{"compound": "orthorhombic Al2B2N3Sb", "space_group": "Amm2, #38", "system": "under an applied pressure of 8 GPa", "method": "GGA-PBE", "theoretical band gap [eV]": 0.00}
{"compound": "Cd2SeSO6", "space_group": "Pm", "system": "on the lattice of Pb2SeSO6", "method": "GGA-PBEsol", "average distance from each atom to its closest neighbor [angstrom]": 1.775, "mean distance between the cadmium site and the 9 closest atoms [angstrom]": 2.747}
{"compound": "orthorhombic NaCuHfSe3", "space_group": "Pnma, #62", "system": "+3.6% [001] uniaxial strain", "expt.": "unstrained NaCuHfSe3 (P21/m): band gap = 1.3 eV (powder, diffuse reflectance)", "method": "GGA-PBEsol", "theoretical band gap [eV]": 0.32}
{"compound": "GeSb2Se2Te2", "space_group": "R3m", "system": "-1.6% biaxial strain in the (0001) plane", "method": "rev-vdW-DF2", "strain energy [meV/atom]": 3.663, "average of the two in-plane principal stresses (tension taken as positive) [GPa]": -1.294}
{"compound": "monoclinic SnGeSi2O8", "space_group": "C2/m, #12", "method": "GGA-PBEsol", "electron effective mass [m_0]": 0.30}
{"compound": "rhombohedral Nb3Ta3PtAl", "space_group": "R3, #146", "system": "+2.25% biaxial strain parallel to (0001)", "method": "GGA-PBEsol", "mean density of states in a window of roughly ±0.2 eV centred on EF [states/eV per atom]": 1.310, "strain energy [meV/atom]": 14.49, "average of the two in-plane principal stresses (tension taken as positive) [GPa]": 6.159}
{"compound": "trigonal LiAlS2", "space_group": "P3m1, #156", "method": "SevenNet-l3i5 (machine-learned potential)", "volume [A^3/atom]": 21.3}
{"compound": "rhombohedral ordered Ga0.5Al0.5Sb", "space_group": "R3m, #160", "method": "HSE06@PBE", "theoretical lowest direct band-gap energy E_dir [eV]": 0.625}
{"compound": "ZrNCl", "system": "freestanding sheet", "method": "r2SCAN meta-GGA", "remark": "without LO-TO splitting", "ω_max(Γ) [cm^-1]": 667}
{"compound": "WZrS4", "system": "freestanding sheet", "method": "GGA-PBEsol", "work function [eV]": 5.32}
{"compound": "trigonal ordered Mg0.5Zn0.5O", "space_group": "P3m1, #156", "system": "-3% [11-20] uniaxial strain", "method": "MACE-MPA-0 (machine-learned potential)", "strain energy [meV/atom]": 4.555, "tension-positive uniaxial stress [GPa]": -4.015}
{"compound": "monoclinic ordered Ge0.5Si0.5O2", "space_group": "C2, #5", "system": "+1.5% biaxial strain parallel to (001)", "method": "PET-OMat-S (machine-learned potential)", "volume [A^3/atom]": 16.7}
{"compound": "tetragonal NbSiO4", "space_group": "I-4m2, #119", "method": "DFT-LDA", "volume [A^3/atom]": 10.7}
{"compound": "rhombohedral AlInO3", "space_group": "R3c, #161", "system": "under uniaxial strain of -4.5% in the [11-20] direction, other dimensions fixed", "method": "DFT-LDA", "average distance from each atom to its closest neighbor [angstrom]": 1.880, "shortest O nearest-neighbour distance [angstrom]": 1.824, "maximum first-shell O–neighbour separation r_max [angstrom]": 2.273}
{"compound": "monoclinic TiPt3Si3Ge", "space_group": "Pm, #6", "system": "+1% [010] uniaxial strain", "method": "GGA-PBE", "mean density of states in a window of roughly ±0.2 eV centred on EF [states/eV per atom]": 0.544}
{"compound": "tetragonal AgCuSn", "space_group": "I4/mmm, #139", "system": "-2.4% [110] uniaxial strain", "method": "GGA-PBE", "⟨ε⊥⟩ [%]": 0.826}
{"compound": "vacancy-ordered double perovskite Cs2SnCl6", "expt.": "highest zone-centre phonon = 308 cm⁻¹ (vacancy-ordered double perovskite, powder, Raman spectroscopy)", "method": "GGA-PBE", "remark": "without LO-TO splitting", "ω_max(Γ) [cm^-1]": 280}
{"compound": "rhombohedral ordered Al0.5Ga0.5P", "space_group": "R3m, #160", "method": "GGA-PBE", "volume [A^3/atom]": 20.9}
{"compound": "WNbS2Te2", "system": "freestanding sheet", "method": "r2SCAN meta-GGA", "remark": "doubtful", "work function [eV]": 4.85}
{"compound": "tetragonal Pb2TiSnO6", "space_group": "P4/mmm, #123", "method": "SevenNet-l3i5+D3(BJ) (machine-learned potential)", "elastic constant C44 [GPa]": 79.30}
{"compound": "monoclinic PtNiGeSi", "space_group": "Pm, #6", "system": "under an applied pressure of 10 GPa", "method": "GGA-PBE", "theoretical band gap [eV]": 0.00}
{"compound": "WMoO6", "space_group": "P4/nmm", "system": "+1% biaxial strain in the (001) plane, other dimensions held", "method": "r2SCAN meta-GGA", "theoretical band gap [eV]": 0.45}
{"compound": "Ge7Si3", "space_group": "R3m", "system": "-0.8% biaxial strain in the (10-10) plane", "method": "Tersoff (force field)", "volume [A^3/atom]": 21.5}
{"compound": "monoclinic AlB4P5", "space_group": "Cm, #8", "method": "PBE+D3(BJ)", "enthalpy of formation [eV atom⁻¹]": -0.37}
{"compound": "ScGaAlN3", "space_group": "I4mm", "system": "-2% biaxial strain in the (001) plane", "method": "GGA-PBE", "direction-averaged hole mass mh (harmonic mean) [m_0]": 0.301}
{"compound": "orthorhombic Cs2Zn3CrP4", "space_group": "C222, #21", "method": "GGA-PBE", "cell parameter a [angstrom]": 5.752, "unit cell dimension b [angstrom]": 14.81, "c [angstrom]": 5.744}
{"compound": "α-Bi2SeO5", "space_group": "Aem2", "system": "+1.6% biaxial strain in the (001) plane, other dimensions held", "method": "PBE0", "remark": "doubtful: the step to a band edge, which was taken from another method's bands, may not hold here", "theoretical band gap [eV]": 4.71}
{"compound": "trigonal SrNbAsS6", "space_group": "P312, #149", "method": "SevenNet-0 (machine-learned potential)", "elastic constant C44 [GPa]": 9.54}
{"compound": "monoclinic Au2PdIn3Sn6", "space_group": "Cm, #8", "system": "+0.75% biaxial strain parallel to (100)", "method": "GGA-PBEsol", "mean density of states in a window of roughly ±0.4 eV centred on EF [states/eV per atom]": 0.430, "strain energy [meV/atom]": 0.485, "average of the two in-plane principal stresses (tension taken as positive) [GPa]": 0.437}
{"compound": "orthorhombic Sr2SnS4", "space_group": "Ama2, #40", "system": "-1.2% biaxial strain parallel to (010)", "method": "GGA-PBEsol", "strain energy [meV/atom]": 2.200, "average of the two in-plane principal stresses (tension taken as positive) [GPa]": -1.079}
{"compound": "tetragonal NaCuI2", "space_group": "P4/mmm, #123", "method": "GGA-PBE", "Hill shear modulus [GPa]": 11.02, "VRH Young's modulus [GPa]": 28.94, "elastic constant C11 [GPa]": 40.84, "elastic constant C12 [GPa]": 17.79, "elastic constant C13 [GPa]": 18.69, "elastic constant C33 [GPa]": 40.96}
{"compound": "SnSiO4", "space_group": "P63mc", "method": "GGA-PBE", "density [g/cm³]": 2.559, "average distance from each atom to its closest neighbor [angstrom]": 1.671, "cell parameter a [angstrom]": 5.786, "c [angstrom]": 9.434, "mean distance between the tin site and the 4 closest atoms [angstrom]": 1.920}